DFT results

crystal & space group & case & functional & remark & result & experimental value \\
\hline
β-BaHfO₈P₂ & - & - & PBEsol & - & ΔE_f -2.92 eV/atom & - \\
Ir₂S₄Zn & Fd3̄m, no. 227 & same cell size and shape as ZnIr₂Se₄ & SCAN0 & - & calculated band gap 2.83 eV & - \\
CaHg & Cmcm, no. 63 & - & r2SCAN+SOC & - & electronic DOS in a window of about ±0.2 eV centered on the Fermi energy 0.725 states/eV per atom; avg. Fermi velocity v_F 3.623 10⁵ m/s & - \\
Al₄CdP₄S & R3m, no. 160 & - & PBEsol & - & min. optical phonon freq. at Γ (imag. as negative) 45.83 1/cm; average electronic part of the relative permittivity 7.887; orientationally averaged refractive index in the long-wavelength limit 2.808; refractive index difference n_e − n_o 0.036 & - \\
CuAu-ordered AgInSe₂ & - & - & PBEsol & - & atomic volume 27.3 Å3/atom & AgInSe2 (I-42d): volume = 27.27 Å³/atom (diffraction) \\
BBaCuSe₃ & C2/m, no. 12 & at 6 gigapascals & r2SCAN & - & min. optical phonon freq. at Γ (imag. as negative) -49.44 1/cm & - \\
TaNi5 & P-62m & on the lattice of VNi5 & HSE06 & - & electronic DOS in a window of about ±0.2 eV centered on the Fermi energy 0.512 states/eV per atom & - \\
hexagonal Co₃N & - & - & rMGGAC & - & electronic DOS in a window of about ±0.2 eV centered on the Fermi energy 0.840 states/eV per atom; spin polarization near the Fermi level -71.87 %; largest on-site spin moment 1.391 μ_B & - \\
AtH₂Li₃ & I4/mmm, no. 139 & - & PBEsol & - & static dielectric constant 18.9 & - \\
ordered Cd₀.₂Zn₀.₈S₀.₆Se₀.₄ & R3m, no. 160 & same cell size and shape as MgZn₄S₃Se₂ & DSH & - & calculated smallest direct gap 2.909 eV & - \\
CdZn2S3 & I-4m2 & +1.5% biaxial strain in the (001) plane & r2SCAN & - & lattice parameter a 3.960 Å; unit-cell parameter c 16.52 Å; ρ_calc 4.350 g/cc; mean nearest-neighbour distance 2.384 Å; distance from cadmium to the closest atom in its first coordination shell 2.530 Å; longest Cd bond length in the first coordination shell 2.530 Å & - \\
O₇Sc₂SiSn & Cm, no. 8 & - & HSE06 & - & calculated smallest direct gap 5.977 eV & - \\
CaMg₂O₈P₂ & P3̄, no. 147 & - & r2SCAN & - & atomic volume 13.4 Å3/atom & - \\
Cd₂Cu & I4/mmm, no. 139 & - & SevenNet-l3i5 (machine-learned potential) & doubtful: it relaxed to a cell whose proportions differ from the given one's by over 8% & atomic volume 18.2 Å3/atom & - \\
Sr3Sn2O7 & Cmmm & - & r2SCAN+rVV10 & - & calculated band gap 2.79 eV & - \\
Zn2Hg2SeTe3 & P3m1 & - & LDA & - & atomic volume 29.1 Å3/atom & - \\
ordered In₀.₅Ga₀.₅P₀.₅As₀.₅ & R3m, no. 160 & under biaxial strain of -3% in the (0001) plane & HSE06 & - & calculated smallest direct gap 0.863 eV; E(ε) − E(0) 21.86 meV atom⁻¹; average of the two in-plane principal stresses (tension taken as positive) -5.010 GPa & - \\
Hf₂InN & P6₃/mmc, no. 194 & under biaxial strain of +3% in the (112̄0) plane & r2SCAN & - & min. optical phonon freq. at Γ (imag. as negative) 45.83 1/cm & - \\
CuO & P4₂/mmc, no. 131 & uniaxial [001] strain of -1.2% & r2SCAN & - & lattice parameter a 2.909 Å; unit-cell parameter c 5.064 Å; ρ_calc 6.164 g/cc; mean nearest-neighbour distance 1.928 Å; distance from oxygen to the closest atom in its first coordination shell 1.928 Å; longest O bond length in the first coordination shell 1.928 Å & unstrained CuO (tenorite, C2/c): density = 6.4 g/cm³ \\
GaAl3As2PSb & Pm & -1% biaxial strain in the (001) plane & HSE06 & - & atomic volume 23.5 Å3/atom & - \\
CuRhYZn & F4̄3m, no. 216 & same cell size and shape as YRhPdZn & r2SCAN & - & mean nearest-neighbour distance 2.804 Å; mean bond length between the Cu site and its 8 nearest neighbours 2.804 Å & - \\
CaAg2GeS4 & I222 & - & r2SCAN & - & reciprocal of the direction-averaged inverse hole effective mass 0.411 mₑ & - \\
Ba₂In₃Mg & Cm, no. 8 & under biaxial strain of -0.75% in the (001) plane & HISS & - & calculated band gap 0.00 eV & - \\
O₄RhScZn & Imma, no. 74 & under biaxial strain of -0.75% in the (100) plane & PBEsol & doubtful & static dielectric constant 15.6 & - \\
CrC & Fm-3m & +0.8% biaxial strain in the (110) plane & optB88-vdW & - & atomic volume 8.8 Å3/atom & - \\
HfCu4Au & F-43m & - & PBEsol & - & min. optical phonon freq. at Γ (imag. as negative) 102.6 1/cm; e-ph coupling constant 0.481; electron mean free path at room temperature 4.254 nm & - \\
MgIn2SnN4 & I-42m & - & PBEsol+SOC & - & calculated band gap 0.31 eV & - \\
NbIrCo2 & P4/mmm & -0.8% biaxial strain in the (110) plane & r2SCAN+rVV10 & - & calculated band gap 0.00 eV & - \\
BiMn₄Pd₄Sb₃ & P4̄3m, no. 215 & - & PET-OMat-S (machine-learned potential) & without LO-TO splitting & top zone-centre optical mode 193 1/cm & - \\
SrBaPCl & P3m1 & - & mTASK & - & calculated band gap 3.47 eV & - \\
CaO₂ & Cmcm, no. 63 & under biaxial strain of +1.5% in the (001) plane & PBEsol & - & E(ε) − E(0) 2.389 meV atom⁻¹; average of the two in-plane principal stresses (tension taken as positive) 2.142 GPa & - \\
CaF₆LiZn & P312, no. 149 & - & r2SCAN & - & ρ_calc 3.437 g/cc; mean nearest-neighbour distance 1.980 Å; lattice parameter a 5.065 Å; unit-cell parameter c 4.923 Å; mean bond length between the Ca site and its 6 nearest neighbours 2.276 Å & - \\